First-principles data

Within r2SCAN, CdLaLiSc (F4̄3m, no. 216) is found to have an atomic volume of 26 Å3/atom.

Within BEEF-vdW, trigonal As₂Mg₃ is found to have an atomic volume of 22 Å3/atom. When As2Mg3 (Pn-3m) is measured, the volume is 22.70 Å³/atom (diffraction).

S₂Se₄Zr₃ (R3, no. 146) (at 1.5 GPa) was studied in GFN1-xTB (tight binding) (remark: doubtful: it relaxed to a cell whose proportions differ from the given one's by over 8%), where its atomic volume equals 23 Å3/atom.

B8 AlAs was studied in LDA, where its atomic volume equals 18 Å3/atom. In the lab, AlAs (F-43m) shows a volume of 22.67 Å³/atom (diffraction).